* tetragonal Sc5IrNi4 (P4/mmm, No. 123): r²SCAN lattice parameter along the a axis 3.157 Å, c 15.85 Å, density 6.850 g/cc, average nearest-neighbor distance 2.733 Å, minimum atomic pair distance r_min 2.725 Å
* NiAs-type AlP (P63/mmc), Re substituting for Al, 1 in 24: r²SCAN+SOC mean density of states in a window of roughly ±0.4 eV centred on EF 0.202 states/eV per atom
* AuAsTe (Cm), (010) surface, 4.0 Å film: HSE03+SOC mean density of states in a window of roughly ±0.2 eV centred on EF 0.367 states/eV per atom
* rhombohedral Ta3W2Mo3 (R-3m, No. 166), neutral W antisite on the Mo site, 32-site supercell: r²SCAN mean density of states in a window of roughly ±0.4 eV centred on EF 0.542 states/eV per atom
* tetragonal GeO2, substitutional Rh impurity at the Ge site, substituted fraction x = 1/8: DD-RSH-CAM (remark: doubtful) calculated largest energy gap near the Fermi level 3.736 eV; vs measured: undoped GeO2 (rutile, P42/mnm): band gap 4.68 eV (10 K, optical absorption)
* B2 RuAl (Pm-3m), Pt substituting for Al, 1 in 16: PBEsol mean density of states in a window of roughly ±0.4 eV centred on EF 0.795 states/eV per atom
* In3Ga5As8 (Fmm2), neutral Ga-on-In antisite (site 2 of 2), 32-atom cell: HSE06 calculated largest energy gap near the Fermi level 0.785 eV, calculated energy of the lowest unoccupied state relative to the highest occupied state 0.785 eV
* ScHfIr2 (I4/mmm), (100) surface, 8.8 Å film: r²SCAN+D3(BJ) work function Φ 4.25 eV